DFT results

Sn5Ge7 (#5), ε_biax = -1.5% in the (010) plane
functional: r2SCAN meta-GGA
cell length a: 8.763 Å
b: 9.051 Å
c-axis lattice parameter: 7.428 Å
calculated density: 6.212 g/cm3
mean nearest-neighbour (NN) spacing: 2.578 Å
shortest Sn nearest-neighbour distance: 2.661 Å

Ti2ZnSn (#47), at p = 6 GPa
functional: GGA-PBE
remark: without LO-TO splitting
ω_max(Γ): 281 1/cm

nickel(II) stannate (#148)
functional: AM05
remark: doubtful: it includes the strain energy of another functional's geometry
formation energy from the elements: -1.10 eV atom⁻¹

dolomite-type SrB2SnO6 (R-3)
functional: GGA-PBE
calculated direct gap E_g,dir: 4.080 eV

Cs2WTlF6 (#225)
functional: PET-MAD-S 1.6 (machine-learned potential)
remark: without LO-TO splitting
ω_max(Γ): 498 1/cm

omeiite (OsAs2) (#58)
functional: PET-MAD-S 1.6 (machine-learned potential)
volume: 17.2 Å³/atom
measured: volume = 16.82 Å³/atom (diffraction)

hcp palladium
functional: PET-MAD-S 1.6 (machine-learned potential)
C44: 34.93 GPa

ordered CuIn0.5Ga0.5O2 (#164)
functional: GGA-PBE
lowest optical-branch frequency at the BZ center (negative for an imaginary mode): 47.36 1/cm